Al2AsGaP2 [Cm] was studied in GFN1-xTB (tight binding), where its average volume per atom equals 22 A^3/atom. CPbSnTa [R3m] was studied in r2SCAN+rVV10, where its calculated density equals 10.09 g cm⁻³, its mean NN distance equals 2.309 Å, its lattice parameter a equals 3.353 Å, its cell length c equals 52.62 Å and its average distance from the Ta site to its first coordination shell equals 2.038 Å. Within LDA, Ge7C [P3m1] (remark: doubtful) is found to have a mean density of states in a window of roughly ±0.2 eV centred on EF of 0.076 states/eV per atom. LaMn2NaO6 [P4/mmm] (under uniaxial strain of -0.8% in the [110] direction) was studied in PBEsol (remark: not the ground state), where its mean transverse strain ε_trans equals 0.217 %. Cs2MnS2 [Ibam] (under uniaxial strain of -1% in the [001] direction) was studied in PBE, where its magnetic moment per atom equals 1.0 μB per atom. Measurements on InTe (Fm-3m) find a volume of 29.22 Å³/atom (diffraction). Within SevenNet-l3i5 (machine-learned potential), InTe [I4/mcm] is found to have an average volume per atom of 34 A^3/atom. Within r²SCAN, CoFe9Pt2 [P2/m] ([001], [010] shear strain component = +3.6%) is found to have a magnetic moment per atom of 2.4 μB per atom. Within MACE-MPA-0+D3(BJ) (machine-learned potential), SiSn [Cm] (-1% (001) biaxial strain) is found to have an average volume per atom of 26 A^3/atom. AlInO4Zn [Imma] (under uniaxial strain of -4.5% in the [010] direction) was studied in r²SCAN, where its longest O–neighbour distance in the first coordination sphere equals 2.169 Å and its mean transverse strain ε_trans equals 1.317 %. GaInSe2 [P4/mmm] was studied in PW91, where its average volume per atom equals 24 A^3/atom. C3HfTi2 [C2/m] was studied in PET-MAD-S 1.6 (machine-learned potential), where its lowest zone-center optical phonon frequency (negative if imaginary) equals 126.3 cm^-1. Within PBE, CdMg2O4Zn [P4/mmm] (-0.5% (100) biaxial strain) is found to have an average volume per atom of 11 A^3/atom. Within PBEsol, CaCl2-type VO2 [Pnnm] is found to have a mean density of states in a window of roughly ±0.4 eV centred on EF of 0.538 states/eV per atom, a spin polarisation of the electronic states near the Fermi level of 71.51 %, a largest local magnetic moment (spin contribution) of 1.016 μB and an E − E(Pnma) of -37.76 meV atom⁻¹. Within SevenNet-0 (machine-learned potential), BrNTa [Cmmm] (under 16 GPa pressure) is found to have an average volume per atom of 15 A^3/atom. Within LAK, CuBiO2 [Immm] (-2.25% biaxial strain in the (010) plane, other dimensions held) is found to have a hole eff. mass (directional harmonic avg.) of 1.477 mₑ, an energy difference ΔE with respect to the unstrained lattice of 12.31 meV atom⁻¹ and a mean biaxial stress (tension positive) of -4.803 GPa. Pt2RbS3 [R-3m] was studied in rSCAN (remark: doubtful: it includes the strain energy of another functional's geometry), where its heat of formation equals -0.8 eV per atom. Within r²SCAN, CoNiPt2 [Pmm2] is found to have a magnetic moment per atom of 0.9 μB per atom. TaSiC2 [Pm] (-2.25% uniaxial strain along [001], other dimensions held) was studied in r²SCAN, where its mean NN distance equals 1.925 Å, its shortest Ta–X distance (X in the first shell) equals 2.010 Å and its longest Ta–neighbour distance in the first coordination sphere equals 2.151 Å. Within SevenNet-0 (machine-learned potential), CMoNTa [Pmm2] is found to have an average volume per atom of 11 A^3/atom. Within PBEsol, Cl4N4Ta4W [P3m1] (under 6 GPa pressure) is found to have a calculated energy band gap of 0.0 eV. SSeW [Cm] (+0.8% (100) biaxial strain) was studied in LDA (remark: doubtful), where its CBM effective mass equals 0.50 mₑ. B2NP [P-6m2] was studied in rev-vdW-DF2 (remark: without LO-TO splitting), where its highest-frequency Γ mode without LO–TO splitting equals 1340 cm^-1. Within MACE-MPA-0+D3(BJ) (machine-learned potential), BaPbCu4O4 [I-4m2] (remark: without LO-TO splitting) is found to have a highest-frequency Γ mode without LO–TO splitting of 577 cm^-1. Experiment gives unstrained Ag3In (Pm-3m) a volume of 17.79 Å³/atom (diffraction). Within LAK, Ag3In [P-3m1] (+2.4% (0001) biaxial strain) is found to have an average volume per atom of 22 A^3/atom. Al3Ga2Sb5 [Cm] (-3% (001) biaxial strain) was studied in HSE06@PBE, where its calculated energy band gap equals 1.1 eV. Within PBEsol, CMoSi [I4mm] (+1.6% (001) biaxial strain) is found to have a mean density of states in a window of roughly ±0.2 eV centred on EF of 0.415 states/eV per atom, a mean Fermi velocity ⟨vF⟩ of 4.440 10⁵ m/s, an energy difference ΔE with respect to the unstrained lattice of 6.354 meV atom⁻¹ and a mean biaxial stress (tension positive) of 5.709 GPa. A 2D slab of As2Te3 (+1.6% equibiaxial in-plane strain) was studied in PBE+D3, where its electron affinity equals 4.4 eV. Within PBE, O4TaY [P-4m2] (remark: doubtful) is found to have a CBM effective mass of 0.70 mₑ. AlCu [R-3m] was studied in PBE, where its mean density of states in a window of roughly ±0.2 eV centred on EF equals 0.313 states/eV per atom, its mean Fermi velocity ⟨vF⟩ equals 9.725 10⁵ m/s and its E − E(P-1) equals 102.2 meV atom⁻¹. Within vdW-DF-cx, Zr2SSe3 [P3m1] (remark: doubtful) is found to have a mean density of states in a window of roughly ±0.2 eV centred on EF of 0.200 states/eV per atom. Within PBE, InB3As4 [P-43m] is found to have an average volume per atom of 17 A^3/atom. AsIn2P [P-4m2] (+2.4% equibiaxial strain in (001), other strain components zero) was studied in PBE, where its calculated energy band gap equals 0.0 eV.